{"compound": "Ba(OH)2·H2O", "space_group": "Pmc2_1, #26", "method": "PBE", "computed band gap [eV]": 4.29}
{"compound": "B2Hg2O5", "space_group": "C2/c, #15", "method": "r2SCAN+rVV10", "computed band gap [eV]": 2.74}
{"compound": "O13V6", "space_group": "C2/m, #12", "experiment": "O13V6 (phase not stated): band gap 0.12 eV (100 K, insulating phase, approximate, angle-integrated photoemission gap, soft X-ray photoemission)", "method": "r2SCAN+U", "computed band gap [eV]": 0.00}
{"compound": "perovskite F3MgNa", "space_group": "Pnma, #62", "method": "HSE06", "computed band gap [eV]": 9.40}
{"compound": "Rb2NiCl6", "space_group": "P63mc", "method": "DD-r2SCANH with spin-orbit coupling", "computed band gap [eV]": 2.54}
{"compound": "K2Au2P2Se6", "space_group": "C2/m", "experiment": "band gap 1.93 eV (powder, 295 K, diffuse reflectance absorption edge)", "method": "HSE06", "computed band gap [eV]": 1.76}
{"compound": "AlCaF6Li", "space_group": "P31c, #159", "experiment": "AlCaF6Li (P-31c): optical gap 11.07 eV (VUV absorption edge at 112 nm)", "method": "HSE06", "computed band gap [eV]": 9.73}
{"compound": "Au4P2S6", "space_group": "C2, #5", "method": "HSE06", "computed band gap [eV]": 1.69}
{"compound": "MnNb4S8", "space_group": "P63/mmc", "method": "r2SCAN", "computed band gap [eV]": 0.00}
{"compound": "Cr2K2O8Sr", "space_group": "R-3m, #166", "method": "r2SCAN+rVV10", "computed band gap [eV]": 3.12}
{"compound": "anti-Ruddlesden-Popper Ba4Bi2O", "method": "HSE06", "computed band gap [eV]": 1.09}
{"compound": "Co2InNb2", "space_group": "P4/mbm, #127", "method": "r2SCAN", "computed band gap [eV]": 0.00}
{"compound": "LaLiTe2", "space_group": "R-3m, #166", "method": "HSE06", "computed band gap [eV]": 1.68}
{"compound": "CaCr2O4Sr", "space_group": "P4/mmm, #123", "method": "HSE06", "computed band gap [eV]": 2.04}
{"compound": "CaFe4Li4O10Zn", "space_group": "P1, #1", "method": "r2SCAN", "computed band gap [eV]": 2.21}
{"compound": "Ca4OCl6", "space_group": "P63mc", "method": "an optimally tuned hybrid", "computed band gap [eV]": 7.98}